Calculated properties

When the (010) surface of baddeleyite (ZrO2) (10.5 Å film) is calculated with revPBE, the calculated bandgap energy is 2.05 eV. Experimentally, bulk ZrO2 (P21/c) has a band gap of 5.5 eV.
We ran HSE06@PBE on the (001) surface of scheelite-type PbWO4 [I41/a] (11.6 Å film) (remark: doubtful: the step to a band edge, which was taken from another method's bands, may not hold here) and found that its calculated bandgap energy is 3.96 eV. As measured, bulk PbWO4 (scheelite, I41/a) has a band gap of 3.9 eV.
When the (110) surface of InAlN2 [P4/mmm] (6.6 Å film) is calculated with HSE06@PBE, the calculated bandgap energy is 1.22 eV. Experimentally, Al0.5In0.5N (alloy, wurtzite, P63mc) has an optical gap of 2.56 eV (film, sputtered on sapphire, degenerate n-type 10^20-10^21 cm-3, Burstein-Moss shifted).
We ran PBE on the (11-20) surface of AlGaInN3 [P3m1] (9.9 Å film) and found that its calculated bandgap energy is 0.94 eV.
We ran LDA on Ga8P5N3 [I4/mmm] and found that its calculated bandgap energy is 0.00 eV.
We ran HSE06@PBE on the (001) surface of WZnO4 [P2/c] (9.8 Å film) and found that its calculated bandgap energy is 4.75 eV.
We ran HSE06@PBE on the (100) surface of InBAsP [Pmn21] (7.4 Å film) and found that its calculated bandgap energy is 1.77 eV.
We ran r²SCAN on Te [P4/mmm] and found that its calculated bandgap energy is 0.00 eV. Measurements on Te (trigonal) find a band gap of 0.33 eV (300 K, direct).
When MgCd3O4 [Amm2] is calculated with HSE06, the calculated bandgap energy is 1.58 eV.
We ran r²SCAN on a 2D sheet of MoWTe4 [Pmmn] (2 layers) and found that its calculated bandgap energy is 1.09 eV.
We ran HSE06@PBE on a 2D sheet of alpha-GeSe [Pnma] (3 layers) and found that its calculated bandgap energy is 1.40 eV. When GeSe (Pnma) is measured, the band gap is 1.26 eV (nanostructure, 4 layers, diffuse reflectance).
We ran HSEsol on the (100) surface of Ag2Se [P212121] (4.5 Å film) and found that its calculated bandgap energy is 2.08 eV. Experiment gives bulk Ag2Se (P212121) a band gap of 0.2 eV (polycrystal).
We ran AM05 on the (010) surface of ZnSiPAs [Cc] (11.6 Å film) and found that its calculated bandgap energy is 0.81 eV.
We ran LDA on the (100) surface of In3P2Sb [I-4m2] (10.8 Å film) and found that its calculated bandgap energy is 0.47 eV.
We ran HSE06 on the (11-20) surface of CdZn2SeTe2 [P3m1] (6.4 Å film) and found that its calculated bandgap energy is 2.50 eV.
When OsCuO3 [R-3c] is calculated with WC, the calculated bandgap energy is 0.00 eV.
When Zn2Cs2B2AsP3O16 [P1] is calculated with LDA, the calculated bandgap energy is 4.42 eV.
When a (001) slab of ZrSi2 (about 9 Å thick, with Ta for the outermost Zr) is calculated with HSE06, the calculated bandgap energy is 0.00 eV.
We ran HSE06@PBE on a (110) slab of InAs (about 9 Å thick, with Sb for the outermost As) and found that its calculated bandgap energy is 1.07 eV.
We ran HSE06@PBE on a (10-10) slab of GaSb (about 11 Å thick) and found that its calculated bandgap energy is 0.90 eV.
When the (001) surface of Li2HOI [Pnma] (6.6 Å film) is calculated with HSE06, the calculated bandgap energy is 4.91 eV.
When GeBiSbTe4 [R3m] is calculated with r²SCAN+rVV10, the calculated bandgap energy is 0.27 eV. Experiment gives GeBiSbTe4 (trigonal, R-3m) a band gap of 0.2 eV.
When gamma′-Co3Al is calculated with optB88-vdW, the calculated bandgap energy is 0.00 eV.
When Ge2SSe [Pm] is calculated with rev-vdW-DF2, the calculated bandgap energy is 0.88 eV. Measurements on Ge2SSe (alloy, Pnma) find a band gap of 1.38 eV (polarised absorption and photoreflectance).
We ran MS2 on GaInSc2O6 [R3] and found that its calculated bandgap energy is 3.58 eV.
We ran PBE0@PBE on the (001) surface of KO4I [I41/a] (13.0 Å film) and found that its calculated bandgap energy is 5.30 eV.
We ran HSE06@PBE on the (100) surface of R-Nb2O5 (19.3 Å film) and found that its calculated bandgap energy is 3.27 eV. Experiment gives Nb2O5 (phase not stated) a band gap of 3.4 eV (n-type).
We ran r²SCAN+rVV10 on NbSiC2 [R3m] and found that its calculated bandgap energy is 0.00 eV.
When GeSi3 [P3m1] is calculated with HSEsol, the calculated bandgap energy is 0.89 eV.
When a 2D sheet of Al3BN4 is calculated with HSE06, the calculated bandgap energy is 4.03 eV.
We ran PBE+D3(BJ) on rock-salt NaBr [Fm-3m] and found that its calculated bandgap energy is 4.08 eV. In the lab, it shows a band gap of 7.5 eV (NaCl structure).
We ran r²SCANh on TaTi2ScO8 [I-4] and found that its calculated bandgap energy is 4.11 eV.